crystal, space group, case, expt., functional, remark, result
Ba2ZrNbO6, Fm-3m, "Fe substituting for Nb, 1 in 4", -, PW91, doubtful: it includes the strain energy of another functional's geometry, substitutional energy 3.43 eV
diamond cubic silicon, Fd-3m, "(111) facet, 6.3 Å thick hydrogen-passivated film", -, rSCAN, -, VBM depth below vacuum 5.13 eV
Mo3Sn, P63/mmc, "(0001) facet, t_film = 7.0 Å", -, DFT-PBEsol, -, average nearest-neighbor distance ⟨dNN⟩ 2.643 Å; extent of the slab's atomic coordinates along the surface normal 5.204 Å; minimum interatomic distance 2.486 Å
AgCLiO3, P21, -, -, DFT-PBEsol, -, mean atomic volume 11.3 Å³ per atom
Ni2PI, Cm, -, -, DFT-PBE, -, calculated energy gap 0.00 eV
AlAs3GaIn, P3m1, "(11-20) facet, t_film = 4.1 Å", -, HSE06@PBE, -, electron affinity χ 3.38 eV
Al3AsP2, P3m1, "(11-20) facet, t_film = 5.9 Å", -, DFT-PBE, -, VBM depth below vacuum 5.48 eV
GeSSe, I212121, -, -, DFT-PBEsol, -, mean S–neighbor distance (2 nearest neighbors) 2.239 Å
BaO6RuSrZr, F-43m, -, -, DFT-PBEsol, -, mean density of states in a window of roughly ±0.4 eV centred on EF 0.296 states/eV per atom; near-EF spin polarization -54.27 %; maximum site-projected spin moment 1.379 μB; formation energy referenced to the I4/m phases of Sr2ZrRuO6 and Ba2ZrRuO6 8.742 meV per atom
GeO4Si, Cmmm, "(100) facet, t_film = 9.2 Å", -, PBEsol+D3(BJ), -, electron affinity χ 5.62 eV
Cd3SSe2, P3m1, "bromine replacing selenium (BrSe) (site 1 of 4), with 25% bromine", -, DFT-PBEsol, -, cell parameter a 4.257 Å; c 21.53 Å; mean dopant-site bond length (CN = 4) 2.874 Å; relative change in volume per atom 4.066 %
IMoP, P63mc, "2D sheet, 1-layer", -, DFT (LDA), "doubtful: the average over energy may be far from the value at the Fermi level itself, and can even change the other way", mean density of states in a window of roughly ±0.2 eV centred on EF 1.131 states/eV per atom
ZrTaC2, P4/mmm, "(110) surface, 9.1 Å film", -, DFT-PBE, -, work function φ 3.66 eV
WS2, P63/mmc, "neutral S vacancy, 24-atom cell, S-rich", -, PBE+D3(BJ), -, E_f 3.50 eV
In2N8Sc5Y, R3m, "silicon replacing nitrogen (SiN) (site 7 of 8), 1 out of 24", -, DFT-PBE, -, net spin magnetisation per cell 0.995 μB; maximum site-projected spin moment 0.145 μB
MoSi4C5, P3m1, "N substituting for C (site 5 of 5), 5% N", -, DFT-r2SCAN, -, cell parameter a 3.083 Å; c 13.13 Å; mean dopant-site bond length (CN = 4) 1.992 Å; relative change in volume per atom -0.575 %
CdFeBr4, C2/m, "sheet, 1 layer", -, DFT (LDA), -, work function φ 5.52 eV
Co2Hf, Fd-3m, "neutral hafnium-on-cobalt antisite (HfCo), 24 atoms per supercell", -, DFT-PBEsol, -, mean outward displacement of first-shell atoms from the defect site 0.059 Å; maximum atomic displacement in the host lattice 0.110 Å
Zr2S2SeTe, Pm, "sheet, 1 layer", -, PBE+D3(BJ), -, E_f -1.28 eV/atom
TaN, -, "(11-20) film, about 7 Å thick, with W for the outermost Ta", -, DFT-HSE06, doubtful: this k-mesh is coarse for a metal, work function φ 4.87 eV
Ba2AlSbO6, P4/mmm, -, -, PBE0@PBE, -, calculated widest DOS gap near the Fermi level EF 2.368 eV; calculated highest occupied to lowest unoccupied eigenvalue gap 2.368 eV
MnCoPtNi, -, "(110) film, about 8 Å thick (on the ordered crystal's own axes)", -, DFT-r2SCAN, -, mean density of states in a window of roughly ±0.2 eV centred on EF 0.660 states/eV per atom; near-EF spin polarization -50.18 %; maximum site-projected spin moment 3.893 μB
Ge2HfTi, Amm2, "(010) facet, t_film = 5.6 Å", -, DFT (LDA), -, work function φ 4.31 eV
TiSi2-type titanium digermanide, -, -, volume 15.97 Å³/atom (diffraction), DFT-PBEsol, -, mean atomic volume 15.6 Å³ per atom
BrFe2P, P4mm, "2D sheet, 1-layer", -, rev-vdW-DF2, doubtful, work function φ 4.72 eV
MoS4Ta, -, 2D sheet, -, DFT-r2SCAN, -, work function φ 6.12 eV
NbMoSe4, Cm, "sheet, 1 layer", -, DFT-PBE, doubtful: it includes the strain energy of another functional's geometry, E_f -0.75 eV/atom
Pb4S3Se, -, 2D sheet, -, HSE06@PBE, -, electron affinity χ 2.62 eV
Al2InN3, -, "(11-20)-oriented slab, with a thickness of about 10 Å, orientation given in the ordered crystal's own axes", -, DFT-PBE, -, VBM depth below vacuum 5.21 eV
Ti3WCN, Imm2, "Mo substituting for W, 12.5% Mo", -, DFT-r2SCAN, -, mean density of states in a window of roughly ±0.4 eV centred on EF 0.465 states/eV per atom
HfO4S4Ti3, Cmmm, -, -, DFT-PBE, -, maximum phonon frequency at Γ (simulation cell) 663.7 1/cm
HZO (HfZrO4), Cmmm, "(100) facet, t_film = 10.2 Å", -, DFT-PBEsol, -, VBM depth below vacuum 6.97 eV